| formula | symmetry | method | result | observed |
|---|---|---|---|---|
| YMg4Au5 | No. 123 | r²SCAN | Y 4d partial density of states at the Fermi level per eV per Y atom 0.80; Au 5d partial density of states at the Fermi level per eV per Au atom 0.061 | - |
| K2Cu(SO4)Cl2 | No. 62 | r²SCAN | volume per atom 19 Å³/atom | volume = 19.14 Å³/atom (diffraction) |